With BLYP, we obtain for LiNbRhTl [F4̄3m] a harmonic average of the effective mass of holes over crystal directions of 0.304 m₀, an arithmetic mean of the Voigt and Reuss shear moduli of 37.83 GPa, an aggregate Young's modulus Y (VRH) of 102.4 GPa, a C11 of 148.5 GPa and a C12 of 99.99 GPa.

With r2SCAN, we obtain for Y₂HfO₅ [Cmcm] (+2.4% biaxial strain in the (001) plane) a CBM effective mass of 0.54 m₀.

Calculations on Nb₂AlN [P6₃/mmc] (+2.4% biaxial strain in the (10-10) plane) with HSE06 yield a mean atomic volume of 14.1 Å^3/atom.

With LDA, we obtain for Zn₅S₃Se₂ [Cm] a CBM effective mass of 0.12 m₀.

With PBEsol, we obtain for RhCo₂Ir₂Al₅ [P4/mmm] a frequency of the lowest Γ-point optical mode (negative values denote imaginary frequencies) of 77.97 1/cm.

Calculations on Zr₂IrRu₃ [R3̄m] (on the lattice of Zr2IrCo3) with r2SCAN yield a DOS near EF (about ±0.2 eV) of 0.909 states/eV per atom.

With vdW-DF2, we obtain for C15H15N3O2 [P-1] (at 2 GPa) a CBM effective mass of 3.01 m₀.

Calculations on Sc₃Au₂Zn [P4/mmm] with PBEsol yield a C33 of 127.4 GPa, a C44 of 60.23 GPa, a polycrystalline Poisson's ratio ν (Hill average) of 0.324, a longitudinal sound velocity vl (polycrystalline) of 4.237 km s⁻¹, a transverse elastic wave velocity in the polycrystal of 2.161 km s⁻¹ and a θD from the mean sound velocity of 272.2 K.

Calculations on Au₂ZnGeSe₄ [Pmn2₁] with HSE06 yield a computed lowest direct bandgap of 1.343 eV.

With SevenNet-l3i5 (machine-learned potential), we obtain for Sc4AlSeS2 [P2/m] a frequency of the lowest Γ-point optical mode (negative values denote imaginary frequencies) of 91.82 1/cm.

With LDA, we obtain for SiSeS [Pbcm] (Pbcm order with 67% unlike pairs) (remark: doubtful: it includes the strain energy of another functional's geometry) an E − E(Pbcm order, 33% unlike pairs) of 1.122 meV atom⁻¹.

With AM05, we obtain for Li₂TlICl₂ [I4̄2m] a harmonic average of the effective mass of holes over crystal directions of 1.190 m₀.

With HSE06, we obtain for LaCoSiP [P4/nmm] (on the lattice of LaIrSiP) a C13 of 23.35 GPa, a C33 of 23.23 GPa, a C44 of 26.51 GPa, a largest local spin magnetic moment μ_spin of 0.908 μB, a polycrystalline Poisson's ratio ν (Hill average) of 0.169 and a longitudinal sound velocity vl (polycrystalline) of 4.089 km s⁻¹.

Calculations on Ta6CrMo5 [Immm] with PBEsol yield a θD from the mean sound velocity of 326.0 K.

With r2SCAN, we obtain for Mn₆CoPtNi₄ [Amm2] a DOS near EF (about ±0.4 eV) of 0.330 states/eV per atom, a degree of spin polarisation around EF of -7.23 % and a largest local spin magnetic moment μ_spin of 3.899 μB.

With HSE06, we obtain for Co₈Li₃ZnGe₄ [I4/mmm] a mean atomic volume of 11.1 Å^3/atom.

With PBEsol+SOC, we obtain for In2PbMnCl6 [R-3] a largest local spin magnetic moment μ_spin of 4.381 μB and a maximum absolute site-resolved orbital moment m_orb of 0.007 μB.

With sX-LDA, we obtain for CuAgIn₂S₃Te [Cm] a computed energy gap of 0.71 eV.

Calculations on NaAu₃ZrTe₄ [P4̄2m] with WC (remark: doubtful: it includes the strain energy of another functional's geometry) yield an energy relative to the P4̄3m ordering of 116.3 meV atom⁻¹.

Calculations on barium zincate [P3₁21] (+2% uniaxial strain along [0001], other dimensions held) with r2SCAN yield a CBM effective mass of 0.39 m₀.

Calculations on PtCu3 [Pm-3m] (+3% uniaxial strain along [110], other dimensions held) with r2SCAN-L yield a DOS near EF (about ±0.2 eV) of 0.410 states/eV per atom.

With HISS, we obtain for MnCoB₂ [Pmc2₁] (at 6 GPa) a net magnetization of 1.08 μB per atom. Experimentally, Co0.5Mn0.5B (alloy, Pnma) at ambient pressure has a saturation moment per atom of 0.4245 μB (VSM).

With OFR2, we obtain for Sc2Ta2BC2 [P1] a computed energy gap of 0.00 eV.

With r2SCAN, we obtain for Al₃BNP₃ [Cm] (+2% biaxial strain in the (010) plane) a median optical transition energy E_med of 5.264 eV, an elastic strain energy of 9.754 meV atom⁻¹ and a direction-averaged in-plane stress σip (positive for tension) of 4.924 GPa.

Calculations on CGe14Si [P3m1] with GFN1-xTB (tight binding) yield a DOS near EF (about ±0.4 eV) of 0.140 states/eV per atom.

With LDA, we obtain for VPd₃ [Pm3̄m] (+4.5% uniaxial strain along [001], other dimensions held) a DOS near EF (about ±0.2 eV) of 1.263 states/eV per atom, a degree of spin polarisation around EF of 88.26 % and a largest local spin magnetic moment μ_spin of 1.276 μB.

Calculations on HfScZn₄ [P6₃mc] with r2SCAN+SOC yield a mean atomic volume of 16.2 Å^3/atom.

Calculations on C₄N₅Te₃ [P1̄] (at 4.5 GPa) with rVV10 yield a mean atomic volume of 14.3 Å^3/atom.

Calculations on VGe [P213] with r2SCAN+SOC yield a ΔHf of -0.26 eV atom⁻¹.

Calculations on tantalum diselenide [Fmm2] with MS1 yield a DOS near EF (about ±0.2 eV) of 0.769 states/eV per atom and an average Fermi velocity of 2.753 10⁵ m/s.

Calculations on Nb₃Ru [Cmcm] (+1% biaxial strain in the (001) plane) with PET-OMAD-S (machine-learned potential) yield a mean atomic volume of 16.5 Å^3/atom.

With HSE12, we obtain for CuMn₂NbO₆ [R3] a transverse elastic wave velocity in the polycrystal of 2.929 km s⁻¹ and a θD from the mean sound velocity of 439.9 K.